Calculated properties

crystal; symmetry; case; observed; functional; remark; result
Rb₂PbSnF₆; P4/mmm; cell parameters taken from Cs₂PbSnF₆; -; DFT (r2SCAN); -; m_h* (harmonic average over directions) 0.319 m0
Na₆CS; Pmmm; at p = 1.5 GPa; -; DFT (PBEsol); -; N(E) within ~0.2 eV of E_F 0.298 states/eV per atom
Sc₂InGaN₄; P3m1; -; -; DFT (PBEsol); -; m_h* (harmonic average over directions) 0.618 m0
rock-salt InP; -; -; InP (F-43m): volume = 25.27 Å³/atom (diffraction); PET-MAD-S 1.6 (machine-learned potential); -; V/N 20.7 A^3/atom
ordered Sn₀.₅Si₀.₅O₂; Cmmm; -; -; rigid-ion Morse (force field); without LO-TO splitting; maximum zone-center phonon frequency (no LO-TO splitting) 939 cm^-1
Ta2O5; Pmmn; -; -; DFT (PBE); -; m_h* (harmonic average over directions) 2.119 m0
rock-salt AgBr; Fm3̄m; at p = 2 GPa; AgBr (Fm-3m) at ambient pressure: volume = 24.07 Å³/atom (diffraction); PBEsol+D3; -; V/N 21.5 A^3/atom
Al₃SbAs₂; Imm2; -; -; DFT (PBEsol); -; "calculated density 3.929 g/cm³; average nearest-neighbor distance 2.490 Å; a-axis lattice constant 4.126 Å; unit-cell parameter b 12.38 Å; c-axis lattice parameter 5.834 Å; mean Sb-site bond distance (CN = 4) 2.637 Å"
PbGeF₈; C2/m; -; -; PET-MAD-S 1.6+D3(BJ) (machine-learned potential); -; V/N 13.0 A^3/atom
TiTaSi₄; F222; -; -; optB86b-vdW; -; N(E) within ~0.2 eV of E_F 0.261 states/eV per atom
Co₃Mn₂S₂; R3̄m; (0001)-plane biaxial strain: -4.5%, cell clamped out of plane; -; DFT (PBEsol); -; "average nearest-neighbor distance 2.196 Å; minimum first-shell coordination distance d_min of Mn 2.383 Å; d_max from Mn to its first coordination shell 2.424 Å"
1T-Li₂MnO₂; -; +1.5% [0001] uniaxial strain, lateral dimensions fixed; -; DFT (PBEsol); -; "average nearest-neighbor distance 2.000 Å; minimum first-shell coordination distance d_min of Li 1.940 Å; d_max from Li to its first coordination shell 2.073 Å"